{"compound": "tetragonal CdSn3Se4", "space_group": "P4/mmm", "system": "under +3% shear between [100] and [001]", "method": "DFT (PBEsol)", "density of electronic states g(E) within roughly 0.2 eV on either side of the Fermi level [states/eV per atom]": 0.123, "strain-induced change in total energy [meV atom⁻¹]": 1.064, "shear stress [GPa]": 0.452}
{"compound": "orthorhombic Hf2NbCN2", "space_group": "Imm2", "method": "HSE06 hybrid DFT", "calculated energy band gap [eV]": 0.00}
{"compound": "trigonal Si5C", "space_group": "P3m1", "system": "external pressure of 6 GPa", "method": "MEAM (force field)", "volume [Å³/atom]": 16.1}
{"compound": "CuAu-ordered CuInSe2", "method": "DFT (PBEsol)", "volume [Å³/atom]": 24.1, "experiment": "CuInSe2 (I-42d): volume = 24.30 Å³/atom (293 K, diffraction)"}
{"compound": "MgRuSn2O6", "space_group": "C2/m", "method": "DFT-LDA", "density of electronic states g(E) within roughly 0.2 eV on either side of the Fermi level [states/eV per atom]": 0.393, "spin polarization around the Fermi energy [%]": -33.85, "highest spin moment of any atom [μB]": 0.316}
{"compound": "AgCuCdGeSeS3", "space_group": "P1", "method": "SOGGA", "ΔH_mix relative to AgCuCdGeSe4 (I-4) and AgCuCdGeS4 (I-4) [meV atom⁻¹]": 2.140}
{"compound": "orthorhombic SrN6", "space_group": "Fddd", "system": "external pressure of 5 GPa", "method": "AM05", "volume [Å³/atom]": 13.7}
{"compound": "monoclinic CsKIn2O2", "space_group": "Cm", "system": "under +3.6% shear between [001] and [010]", "method": "HSE06 hybrid DFT", "calculated energy band gap [eV]": 1.24}
{"compound": "CdCuZn2", "space_group": "P4/mmm", "system": "on the lattice of AgCuZn2", "method": "SCAN", "remark": "doubtful", "mean carrier speed at the Fermi energy [10⁵ m/s]": 14.98}
{"compound": "tetragonal Li2BaTiO4", "space_group": "I-42m", "method": "HSE06 hybrid DFT", "minimum optical phonon frequency ω_min at the Γ point (imaginary modes negative) [cm-1]": 139.7}
{"compound": "trigonal TiMo2Si2C5", "space_group": "P3m1", "method": "HSE06 hybrid DFT", "remark": "without LO-TO splitting", "top zone-centre optical mode [cm-1]": 812}
{"compound": "AlNbO4", "space_group": "F-43m", "method": "SCAN", "ΔE_f [eV atom⁻¹]": -2.95}
{"compound": "L21 YAu2In", "method": "SCAN", "density of electronic states g(E) within roughly 0.2 eV on either side of the Fermi level [states/eV per atom]": 0.394, "mean carrier speed at the Fermi energy [10⁵ m/s]": 9.033}
{"compound": "monoclinic Y4GeO8", "space_group": "C2/m", "method": "MACE-MPA-0 (machine-learned potential)", "ΔE_f [eV atom⁻¹]": -3.17}
{"compound": "Nb3Mo2Ru", "space_group": "P4/mmm", "system": "on the lattice of V3Mo2Ru", "method": "HSE06 hybrid DFT", "density of electronic states g(E) within roughly 0.2 eV on either side of the Fermi level [states/eV per atom]": 0.477}
{"compound": "CaSn3Se4", "space_group": "Cmmm", "method": "DFT (PBEsol)", "volume [Å³/atom]": 26.4}
{"compound": "tetragonal Y3Ru2In", "space_group": "P4/mmm", "system": "+1% equibiaxial strain in (110)", "method": "HSE06 hybrid DFT", "remark": "without LO-TO splitting", "top zone-centre optical mode [cm-1]": 217}
{"compound": "TaAlN", "space_group": "P4/nmm", "method": "DFT-LDA", "ΔE_f [eV atom⁻¹]": -0.83}
{"compound": "Cd2Zn3SSe4", "space_group": "R3m", "system": "-3% biaxial strain in the (11-20) plane", "method": "DFT (PBEsol)", "volume [Å³/atom]": 23.1}
{"compound": "monoclinic CuGaTe2", "space_group": "Cm", "method": "DFT (PBEsol)", "density of electronic states g(E) within roughly 0.4 eV on either side of the Fermi level [states/eV per atom]": 0.196}
{"compound": "monoclinic In5PBi2Sb2", "space_group": "C2/m", "method": "r2SCAN meta-GGA", "volume [Å³/atom]": 28.3}
{"compound": "trigonal CaLuNi2As2", "space_group": "P-3m1", "method": "DFT (PBEsol)", "electron-phonon resistivity at 300 K [micro-ohm cm]": 20.4}
{"compound": "BaAg2TiF8", "space_group": "P2/m", "system": "at 4 GPa", "method": "HSE06+BSE", "binding energy of the first direct exciton [eV]": 1.318, "optical gap (lowest bright exciton) [eV]": 2.367}
{"compound": "HfTiAl2", "space_group": "P4/mmm", "method": "DFT (PBEsol)", "volume [Å³/atom]": 17.1}
{"compound": "tetragonal ScZrSi2Sb2", "space_group": "P4mm", "method": "r2SCAN meta-GGA", "remark": "without LO-TO splitting", "top zone-centre optical mode [cm-1]": 308}
{"compound": "cubic IrPdCuGa", "space_group": "F-43m", "method": "HSEsol+SOC", "volume [Å³/atom]": 13.1}
{"compound": "monoclinic Ta2MoCN2", "space_group": "Pm", "method": "r²SCAN+D3(BJ)", "ΔE_f [eV atom⁻¹]": -0.81}
{"compound": "La2PtCu", "space_group": "Amm2", "system": "-2.4% biaxial strain in the (100) plane", "method": "HSE06 hybrid DFT", "calculated energy band gap [eV]": 0.00}
{"compound": "tetragonal Sc2Rh4ZnGa", "space_group": "P4/mmm", "method": "WC", "remark": "doubtful: it includes the strain energy of another functional's geometry", "ΔE_f [eV atom⁻¹]": -0.88}
{"compound": "tetragonal InGa2AlSb4", "space_group": "P-42m", "system": "+1% equibiaxial strain in (001)", "method": "CAM-B3LYP", "volume [Å³/atom]": 30.7}
{"compound": "monoclinic HfZnGa2", "space_group": "C2/m", "method": "N12", "volume [Å³/atom]": 15.9}
{"compound": "tetragonal ErGeS", "space_group": "P4/nmm", "method": "DFT (PBEsol)", "D_calc [g/cm^3]": 7.478, "nearest-neighbor distance averaged over all atoms [angstrom]": 2.684, "cell parameter a [angstrom]": 3.748, "c-axis length [angstrom]": 8.597, "mean bond length between the Er site and its 9 nearest neighbours [angstrom]": 2.950}